{"formula": "Ac3SiN4F", "sg": "I4/mcm", "xc": "r²SCAN", "volume [Å^3/atom]": 16}
{"formula": "MnF2", "sg": "Pbca", "xc": "r²SCAN+U", "volume [Å^3/atom]": 12, "experiment": "MnF2 (P42/mnm): volume = 13.11 Å³/atom (diffraction)"}
{"formula": "RbIrGa4Ge2", "sg": "P4/mmm", "xc": "r²SCAN", "volume [Å^3/atom]": 20}
{"formula": "Ac3FeAl2O9", "sg": "P-3m1", "xc": "HSE", "volume [Å^3/atom]": 12}